First-principles data

GW (G0W0@PBE) gives AlGa2N3 [Cc] (-1.5% uniaxial strain along [100]) a calculated minimum vertical band gap of 3.820 eV. As measured, AlGa2N3 (alloy, P63mc) has a band gap of 4.09 eV (film, photoluminescence peak).